Calculated properties

Ga2AlP2As (P3m1) was studied in optB88-vdW, where its average electron effective mass equals 0.09 m₀. rhombohedral LaGaO3 (R-3c) was studied in LDA, where its calculated band gap equals 3.62 eV. When LaGaO3 (Pnma) is measured, the band gap is 4.4 eV. Within GGA-PBEsol, In2GaAs3 (P3m1) is found to have an atomic volume of 26.4 Å^3/atom. Within GGA-PBEsol, ordered Cd0.8Hg0.2Se (P3m1) (biaxial ε∥ = +1.2%, (0001) plane) is found to have an energy difference ΔE with respect to the unstrained lattice of 1.867 meV atom⁻¹ and an average in-plane normal stress (+ tensile, − compressive) of 0.977 GPa.